With PBEsol, we obtain for Cu2GeO2 (C2/c) (remark: doubtful) a hole effective mass mh* harmonically averaged over directions of 1.368 m_0.
Calculations on YInAlN3 (P3m1) (-3% biaxial strain in the (0001) plane) with GW (G0W0@PBE) yield a computed min. direct gap of 2.318 eV.
Calculations on hexagonal lanthanum oxide (P-3m1) (-3% isotropic strain within the (11-20) plane) with PBEsol yield a V/N of 15.5 Å^3/atom. When unstrained La2O3 (Ia-3) is measured, the volume is 18.62 Å³/atom (diffraction).
Calculations on CuCo2InO4 (C2/m) (+1% isotropic strain within the (001) plane) with PBE yield a V/N of 11.4 Å^3/atom.
With PBEsol, we obtain for AgPO2 (P4mm) (at 1.5 GPa) a V/N of 11.8 Å^3/atom.
Calculations on SrMnPbBi (I4/mmm) with PW91 (remark: not the ground state) yield a net magnetization of 0.97 μ_B/atom.
Calculations on HgCd3S4 (Pm) (at 4.5 GPa) with HSE06@PBE yield a computed min. direct gap of 1.755 eV.
Calculations on wurtzite lithium fluoride (P63mc) ((11-20) biaxial strain, ε∥ = +2%, ε⊥ = 0) with PBEsol yield a wavenumber of the lowest-lying optical phonon at the Brillouin zone centre (negative if imaginary) of 140.4 1/cm and a mean electronic dielectric constant ε∞ of 1.890. Measurements on unstrained LiF (Fm-3m) find an electronic permittivity of 1.9 (table mostly at 300 K).